crystal & space group & system & theory & remark & result & experiment \\
\hline
Ge2C3 & C2/m & - & GFN1-xTB (tight binding) & - & Γ-point frequency of the computational cell's topmost phonon branch 852.3 1/cm & - \\
PtNi2Si4 & R-3m, rhombohedral & at 3 GPa & PBEsol & without LO-TO splitting & maximum zone-center phonon frequency (no LO-TO splitting) 395 1/cm & - \\
Ge3Sc2Se2Te4 & R3m, rhombohedral & - & rVV10 & without LO-TO splitting & maximum zone-center phonon frequency (no LO-TO splitting) 245 1/cm & - \\
CaNi3ZnAl & P2/m, monoclinic & - & PBEsol+DMFT & - & largest lasting magnetic moment of any d shell in the paramagnetic regime 0.086 Bohr magnetons; largest equal-time local magnetic moment of any d shell 0.964 Bohr magnetons; quasiparticle mass renormalisation 1.286 & - \\
Ta2NbGe6 & C222, orthorhombic & - & PBEsol & - & mean density of states in a window of roughly ±0.2 eV centred on E_F 0.401 states/eV per atom; modulus of rigidity (Hill average) 117.9 GPa; isotropic Young's modulus in the Voigt–Reuss–Hill (VRH) scheme 285.2 GPa; Poisson's ratio (Voigt–Reuss–Hill average) 0.209; aggregate compressional wave velocity V_P 5.559 km/s; polycrystalline shear wave velocity 3.371 km/s & - \\
TiCuGa2 & P4/mmm & - & PBEsol & - & resistivity ρ at 300 K 12.4 μΩ·cm & - \\
Mn2PdGe & P4/mmm & - & r2SCAN+SOC & - & net magnetization 2.03 Bohr magnetons per atom & - \\
TaZr3C2N2 & P-6m2, hexagonal & - & PET-OMat-S (machine-learned potential) & - & bulk modulus K 239 GPa & - \\
Ga2AlBAs4 & P-42m & - & r2SCAN & - & hole conductivity effective mass (directional harmonic mean) 0.189 m_0; modulus of rigidity (Hill average) 56.76 GPa; isotropic Young's modulus in the Voigt–Reuss–Hill (VRH) scheme 139.2 GPa; C11 144.4 GPa; C12 56.64 GPa & - \\
trigonal Se & - & +2% uniaxial strain along [0001] & LDA & doubtful: it relaxed to a cell whose proportions differ from the given one's by over 8% & volume 23.0 Å³ per atom & unstrained Se (P3121): volume 27.26 Å³/atom (diffraction) \\
Li2MgHfSe4 & P2/m, monoclinic & - & HSE06 & - & volume 20.2 Å³ per atom & - \\
MgHgS2 & R-3m, rhombohedral & - & r2SCAN & - & unit-cell parameter a 3.943 Å; unit-cell parameter c 21.51 Å; volumetric mass density 4.972 g/cc; average nearest-neighbor distance ⟨d_NN⟩ 2.387 Å; minimum first-shell distance around Mg 2.607 Å; d_max from Mg to its first coordination shell 2.607 Å & - \\